Within r²SCAN, ZrBi3LiNa2S8 (No. 12) is found to have an electron band mass of 0.45 m0.

Co7Mn (No. 187) was studied in MEAM (force field), where its lowest optical-branch frequency at the BZ center (negative for an imaginary mode) equals 137.8 cm⁻¹.

CoMnCaBaO5 (No. 139) (+1% uniaxial deformation along [001]) was studied in r²SCAN, where its atomic volume equals 12.4 Å^3/atom.

alpha-NiMoO4 (C2/m) (+2.4% biaxial strain in the (001) plane, other dimensions held) was studied in HISS, where its net magnetic moment μ equals 0.33 μB/atom.

Within HSE, CsPo (No. 55) ((001) plane strained biaxially by +1%) is found to have a computed electronic band gap of 1.30 eV.

Within r²SCAN, Cu2MgSiS2Se2 (No. 5) is found to have a computed lowest direct bandgap of 1.699 eV.

Hf2Cu2SnSiAs2 (P-4m2) was studied in PET-OMat-S (machine-learned potential), where its elastic stiffness coefficient c44 equals 50.10 GPa, its polycrystalline Poisson's ratio ν (Hill average) equals 0.299, its isotropic aggregate V_P equals 4.478 km/s, its isotropic aggregate V_S equals 2.399 km/s and its θ_D from the mean sound velocity equals 309.0 K.

ordered Hf0.5Ti0.5Rh3 (No. 123) ((001) plane strained biaxially by -2.4%) was studied in GGA-PBEsol, where its D(E) averaged from about 0.2 eV below to about 0.2 eV above E_F equals 0.927 states/eV per atom and its ⟨σ_∥⟩ (tension positive) equals -9.506 GPa.

Ti2Al2BaO8 (No. 147) was studied in rigid-ion Morse (force field), where its elastic stiffness coefficient c44 equals 24.72 GPa, its polycrystalline Poisson's ratio ν (Hill average) equals 0.298, its isotropic aggregate V_P equals 5.680 km/s, its isotropic aggregate V_S equals 3.046 km/s and its θ_D from the mean sound velocity equals 401.8 K.

Within HSE, TiMo2Si3C6 (P3m1) (remark: doubtful: it includes the strain energy of another functional's geometry) is found to have a formation energy from the elements of 0.04 eV/atom.

Within DFT-LDA, Ag2AlGaSe4 (I-4) is found to have a computed electronic band gap of 0.74 eV.

CdAg2GeS2Se2 (No. 42) was studied in GGA-PBEsol, where its atomic volume equals 23.9 Å^3/atom.

HgPbSe2 (No. 62) was studied in PBE0 (remark: doubtful: it includes the strain energy of another functional's geometry), where its relative energy vs. the P3m1 polymorph equals 10.71 meV atom⁻¹.

Ga4N3F3 (Cm) was studied in r²SCAN (remark: doubtful), where its harmonic average of the effective mass of holes over crystal directions equals 4.959 m0.

Sr2GeTe4 (P21/m) was studied in r²SCAN, where its formation energy from the elements equals -1.12 eV/atom.

Within MS2, Ni2CoIr5 (No. 139) (remark: doubtful: it includes the strain energy of another functional's geometry) is found to have a formation energy from the elements of 0.09 eV/atom.

Cu3Mo (No. 59) was studied in r²SCAN, where its atomic volume equals 12.6 Å^3/atom.

Ta2Te8ICl (No. 5) was studied in rev-vdW-DF2, where its electron band mass equals 0.51 m0.

ZrNbSi2Bi2 (No. 99) (+1.2% uniaxial deformation along [001]) was studied in PET-MAD-S 1.6 (machine-learned potential), where its total energy per atom referenced to zero strain equals 0.633 meV atom⁻¹ and its uniaxial stress (tension positive) equals 0.742 GPa.

PdLaMg (No. 12) (pressure: 2 GPa) was studied in BEEF-vdW, where its atomic volume equals 24.7 Å^3/atom.

Cs2Na2Mg4Sb3As (I4mm) was studied in GGA-PBEsol, where its electron band mass equals 0.14 m0.

Ga2Ni2PtIrTi2 (No. 115) was studied in BLYP, where its computed electronic band gap equals 0.00 eV.

Within SevenNet-l3i5+D3(BJ) (machine-learned potential), C6H16ClIN2Zn (No. 15) (pressure: 1 GPa) is found to have a lowest optical-branch frequency at the BZ center (negative for an imaginary mode) of 22.15 cm⁻¹.

Within GGA-PBEsol, Cd2SrAs2 (No. 164) (+0.8% uniaxial deformation along [0001]) (remark: without LO-TO splitting) is found to have an ω_max(Γ) of 170 cm⁻¹.

LaHfNbO6 (P312) was studied in HSE12s, where its computed electronic band gap equals 5.54 eV.

BaVNiP2 (I-4m2) was studied in SCAN, where its net magnetic moment μ equals 0.21 μB/atom.

Ca2KCsP2 (No. 99) was studied in HSE, where its computed electronic band gap equals 2.13 eV.

Heusler SnCo2Mn ((111) plane strained biaxially by +1.5%) was studied in MACE-MPA-0 (machine-learned potential), where its total energy per atom referenced to zero strain equals 6.654 meV atom⁻¹ and its ⟨σ_∥⟩ (tension positive) equals 5.154 GPa.

When unstrained Nb5Te4 (I4/m) is measured, a = 10.231, c = 3.719 Å (diffraction). Within r²SCAN, Nb5Te4 (No. 87) (+2% uniaxial deformation along [001]) is found to have a length of lattice vector a of 10.31 angstrom, a unit-cell edge length c of 3.780 angstrom, a ρ_calc of 8.051 g/cm³, an average nearest-neighbor distance of 2.820 angstrom, a shortest bond length from Nb to its first coordination sphere of 2.806 angstrom and a maximum distance from Nb to its first-shell neighbors of 3.004 angstrom.

Within HSE, Al2OsB2 (No. 127) is found to have a formation energy from the elements of -0.31 eV/atom.

PdZn3Au10W2 (No. 38) was studied in BEEF-vdW, where its D(E) averaged from about 0.4 eV below to about 0.4 eV above E_F equals 0.491 states/eV per atom.

Within MACE-MPA-0 (machine-learned potential), HgCu2SiSeTe3 (No. 8) is found to have a polycrystalline shear modulus in the Voigt-Reuss-Hill approximation of 19.17 GPa, a Young's modulus (Voigt–Reuss–Hill average) of 50.56 GPa, a polycrystalline Poisson's ratio ν (Hill average) of 0.319, an isotropic aggregate V_P of 3.427 km/s, an isotropic aggregate V_S of 1.768 km/s and a θ_D from the mean sound velocity of 194.8 K.